Computed values

Q: What does PET-OMAD-S (machine-learned potential) give for Ga<sub>3</sub>Al<sub>2</sub>N<sub>4</sub>P [R3m]?
A: The V/N is 12.4 Å³ per atom.

Task: estimate the mTASK result for ordered InP<sub>0.25</sub>As<sub>0.5</sub>Sb<sub>0.25</sub> [I-4].
Answer: conduction-band effective mass 0.04 m_e

Task: estimate the r2SCAN meta-GGA result for IrCuS<sub>4</sub> [Cmmm].
Answer: N(E) within ~0.2 eV of E<sub>F</sub> 0.907 states/eV per atom

Q: What does DFT (PBEsol) give for MnIrPt<sub>6</sub> [I4/mmm]?
A: The magnetic moment per atom is 0.00 μ_B/atom.

Q: What does optPBE-vdW give for B<sub>7</sub>N<sub>5</sub>P<sub>2</sub> [R3m]?
A: The N(E) within ~0.4 eV of E<sub>F</sub> is 0.049 states/eV per atom.

Task: estimate the r2SCAN meta-GGA result for CsCl-type AgLa [Pm-3m] (remark: doubtful: the average over energy may be far from the value at the Fermi level itself, and can even change the other way).
Answer: N(E) within ~0.2 eV of E<sub>F</sub> 0.839 states/eV per atom

Q: What does r2SCAN meta-GGA give for FeTlO3 [R-3] (under +2.25% shear between [1-100] and [11-20])?
A: The reflectance R at λ = 589 nm is 40.30 %, the real part of the complex refractive index at 589 nm is 3.038, the optical constant k at λ = 589 nm is 2.013 and the real part of the complex refractive index at 193 nm is 1.367.

Q: What does DFT (PBEsol) give for CdHfPd<sub>2</sub> [Fm-3m]?
A: The lowest ω<sub>opt</sub>(Γ) (< 0 if imaginary) is 111.6 cm⁻¹.

Q: What does r2SCAN meta-GGA give for ZnWO4 [P2/c]?
A: The calculated band-gap energy is 3.23 eV.

Q: What does DFT (PBEsol) give for CoPtPdNi<sub>5</sub> [P4/mmm] (ε_[110] = -1%, uniaxial)?
A: The N(E) within ~0.2 eV of E<sub>F</sub> is 1.407 states/eV per atom, the spin polarisation of the electronic states near the Fermi level is -69.15 %, the maximum local spin moment is 1.852 μB, the strain energy per atom is 0.975 meV/atom and the uniaxial stress σ (positive in tension) is -2.679 GPa.

Q: What does vdW-DF-cx give for TiCu<sub>2</sub>Al<sub>5</sub> [I4/mmm]?
A: The V/N is 14.3 Å³ per atom.

Q: What does PET-OMat-S (machine-learned potential) give for Ti<sub>2</sub>TaC [P6<sub>3</sub>/mmc] (remark: doubtful: the cell is unstable against strain in DFT)?
A: The elastic constant C<sub>44</sub> is 21.82 GPa, the VRH Poisson's ratio is 0.411, the polycrystalline P-wave velocity is 4.862 km s⁻¹, the S-wave velocity of the polycrystalline material is 1.888 km s⁻¹ and the Debye temperature Θ<sub>D</sub> from the average sound velocity is 261.7 K.

Task: estimate the r²SCAN+rVV10 result for CuGaSeTe [R3m].
Answer: N(E) within ~0.2 eV of E<sub>F</sub> 0.259 states/eV per atom

Q: What does MS0 give for Mg5Ag6In [Immm]?
A: The N(E) within ~0.4 eV of E<sub>F</sub> is 0.255 states/eV per atom.

Q: What does PET-OMat-S (machine-learned potential) give for ordered Sr<sub>0.5</sub>Ca<sub>0.5</sub>Mg<sub>2</sub>Cu<sub>2</sub> [P-1] (remark: without LO-TO splitting)?
A: The highest optical phonon frequency at Γ is 240 cm⁻¹.

Q: What does rev-vdW-DF2 give for LiCaCl<sub>3</sub> [Cmc2<sub>1</sub>] (remark: doubtful)?
A: The hole effective mass (harmonic mean over directions) is 2.458 m_e.

Q: What does RS-DDH give for YCsO2 [P63/mmc]?
A: The calculated band-gap energy is 3.11 eV.

Task: estimate the AM05 result for CaSc<sub>2</sub>Te<sub>4</sub> [I422] (using the CaAl<sub>2</sub>Te<sub>4</sub> cell parameters).
Answer: calculated band-gap energy 0.47 eV

Q: What does DFT (PBEsol) give for K2NiF4-type Sr<sub>2</sub>MoO<sub>4</sub> (ε_[001] = +2%, uniaxial)?
A: The calculated band-gap energy is 0.00 eV.
When unstrained Sr2MoO4 (I4/mmm) is measured, the band gap is 0 eV (a metal, no gap).

Q: What does DFT (PBEsol) give for CaAgBr<sub>4</sub> [I4/mcm]?
A: The heat of formation is -1.24 eV atom⁻¹.

Task: estimate the r2SCAN meta-GGA result for HfNb<sub>2</sub>WC<sub>3</sub> [R3m] (under 6 GPa).
Answer: cell length a 3.125 Å, c-axis length 30.30 Å, theoretical density 11.36 g/cc, mean NN distance 2.177 Å, d<sub>min</sub>(C–first shell) 2.100 Å and longest C–X distance (X = first-shell neighbor) 2.281 Å

Task: estimate the DFT (PBEsol) result for a sheet of AgSb2BiSe6.
Answer: mean NN distance 2.599 Å, thickness d from the bottommost to the topmost atom 3.676 Å, cell length a 6.810 Å and average distance from the Sb site to its 4 nearest neighbors 2.619 Å

Task: estimate the r2SCAN meta-GGA result for ordered Cd<sub>0.75</sub>Mg<sub>0.125</sub>Zn<sub>0.125</sub>S<sub>0.75</sub>Se<sub>0.25</sub> [Fmm2] ((010) in-plane biaxial strain of +3.6%, no out-of-plane cell relaxation).
Answer: conduction-band effective mass 0.15 m_e

Q: What does rev-vdW-DF2 give for HfZr<sub>2</sub>S<sub>5</sub>Te [P1] (remark: doubtful)?
A: The conduction-band effective mass is 0.55 m_e.

Q: What does TASK give for HP1-silicon(IV) sulfide?
A: The hole effective mass (harmonic mean over directions) is 1.959 m_e.

Q: What does v2-sregTM give for ordered AgScTe<sub>1.5</sub>Se<sub>0.5</sub> [Pc] (using the Ag<sub>2</sub>In<sub>2</sub>Te<sub>3</sub>Se cell parameters)?
A: The calculated band-gap energy is 1.68 eV.

Q: What does vdW-DF3-opt1 give for Li3MgPt4Zn4 [Cm]?
A: The V/N is 13.8 Å³ per atom.

Task: estimate the HSE06 hybrid DFT result for Lu<sub>2</sub>Cu<sub>2</sub>SrPbS<sub>6</sub> [Amm2].
Answer: calculated band-gap energy 2.59 eV

Task: estimate the DFT (PBEsol) result for NiAgIr<sub>6</sub> [P4/mmm] (using the PtAgIr<sub>6</sub> cell parameters).
Answer: S-wave velocity of the polycrystalline material 2.488 km s⁻¹ and Debye temperature Θ<sub>D</sub> from the average sound velocity 340.0 K

Q: What does PET-OMat-S (machine-learned potential) give for CoPt<sub>3</sub>Ni<sub>4</sub> [Imm2] (remark: without LO-TO splitting)?
A: The highest optical phonon frequency at Γ is 244 cm⁻¹.

Q: What does r2SCAN meta-GGA give for 2H-tantalum(IV) selenide [P6<sub>3</sub>/mmc] (+2.4% uniaxial deformation along [1-100], cell otherwise fixed)?
A: The N(E) within ~0.2 eV of E<sub>F</sub> is 0.797 states/eV per atom.

Q: What does DFT (PBEsol) give for delafossite LaCuO2 [R-3m] (+1.6% biaxial strain in the (10-10) plane, other dimensions held) (remark: doubtful)?
A: The conduction-band effective mass is 0.79 m_e.